DFT results

Task: estimate the HSE06 result for alpha-AlAsO$_{4}$.
Answer: computed least direct gap 6.35 eV and computed band gap with spin-orbit coupling 6.28 eV

Q: What does HSE06 give for CaMn6As4 (P-6m2)?
A: The computed least direct gap is 0.56 eV.

Task: estimate the r2SCAN result for Cu2MgTiSe4 (I-42m).
Answer: computed least direct gap 0.87 eV

Q: What does r²SCAN+U give for MnCr$_{2}$O$_{4}$ (Pnma)?
A: The computed least direct gap is 3.04 eV.
Experiment gives MnCr2O4 (Fd-3m) a band gap of 2.5 eV (single crystal, 10 K, optical conductivity onset from reflectivity).

Task: estimate the HSE06 result for Rb2HgCdF6 (Fm-3m).
Answer: computed least direct gap 3.60 eV, computed band gap with spin-orbit coupling 3.52 eV and computed least direct gap with spin-orbit coupling 3.52 eV

Q: What does r²SCAN+rVV10 give for H2S·2HF (P1)?
A: The computed least direct gap is 5.41 eV.

Task: estimate the HSE06 result for r-BS (R-3m).
Answer: computed least direct gap 4.27 eV and computed band gap with spin-orbit coupling 2.94 eV
Experimentally, BS (R-3m) has an optical gap of 3.1 eV (rhombohedral (r-BS), powder, absorption onset at 400 nm, p-type, UV-vis absorption).

Task: estimate the r²SCAN+rVV10 result for C12H18AgN5O3S (#31).
Answer: computed least direct gap 3.68 eV

Task: estimate the HSE06 result for C$_{7}$H$_{11}$N$_{3}$O$_{3}$ (P$\bar{1}$).
Answer: computed least direct gap 2.79 eV and computed band gap with spin-orbit coupling 2.75 eV

Task: estimate the HSE06 result for LaVO$_{2}$(IO$_{3}$)$_{4}$·H$_{2}$O (P2$_{1}$).
Answer: computed least direct gap 4.33 eV, computed band gap with spin-orbit coupling 4.29 eV and computed least direct gap with spin-orbit coupling 4.32 eV

Task: estimate the HSE06 result for CuAuGa$_{2}$Se$_{4}$ (I$\bar{4}$2m).
Answer: computed least direct gap 0.43 eV, computed band gap with spin-orbit coupling 0.37 eV and computed least direct gap with spin-orbit coupling 0.37 eV

Q: What does HSE06 give for LiIn$_{2}$CrF$_{6}$ (Fm$\bar{3}$m)?
A: The computed least direct gap is 3.20 eV.

Task: estimate the HSE06 result for Tl$_{3}$Tb$_{2}$BiSe$_{6}$ (C2/m) (remark: 4f levels left out).
Answer: computed least direct gap 2.02 eV

Task: estimate the HSE06 result for Lu$_{2}$Mn$_{2}$O$_{7}$ (Fd$\bar{3}$m).
Answer: computed least direct gap 2.73 eV

Task: estimate the r2SCAN result for K$_{2}$Na$_{3}$OsO$_{6}$ (C2/m).
Answer: computed least direct gap 0.30 eV and computed band gap with spin-orbit coupling 0.26 eV

Task: estimate the r²SCAN+rVV10 result for Nb$_{4}$H$_{3}$S$_{8}$ (P$\bar{6}$m2).
Answer: computed least direct gap 0.35 eV

Q: What does HSE06 give for MgMnIn$_{4}$S$_{8}$ (R3m)?
A: The computed least direct gap is 1.09 eV.

Task: estimate the HSE06 result for CaY2PtO6 (P21/c).
Answer: computed least direct gap 4.07 eV, computed band gap with spin-orbit coupling 3.94 eV and computed least direct gap with spin-orbit coupling 3.99 eV

Task: estimate the r²SCAN+rVV10 result for K$_{2}$RuONI$_{5}$ (Pnma).
Answer: computed least direct gap 1.57 eV and computed band gap with spin-orbit coupling 1.45 eV

Task: estimate the HSE06 result for CoIn$_{2}$IO$_{8}$ (Cmmm).
Answer: computed least direct gap 2.87 eV and computed band gap with spin-orbit coupling 2.75 eV

Q: What does HSE06 give for YbSiN$_{2}$ (P2$_{1}$/c)?
A: The computed least direct gap is 2.77 eV, the computed band gap with spin-orbit coupling is 2.20 eV and the computed least direct gap with spin-orbit coupling is 2.20 eV.

Q: What does r²SCAN+U+rVV10 give for RbBiCuCl6 (C2)?
A: The computed least direct gap is 1.38 eV and the computed band gap with spin-orbit coupling is 1.27 eV.

Q: What does HSE06 give for KPm$_{2}$AgS$_{4}$ (Cmcm) (remark: 4f levels left out)?
A: The computed least direct gap is 2.23 eV.

Q: What does r2SCAN give for BiMgSc$_{2}$O$_{6}$ (R3)?
A: The computed least direct gap is 0.61 eV and the computed band gap with spin-orbit coupling is 0.53 eV.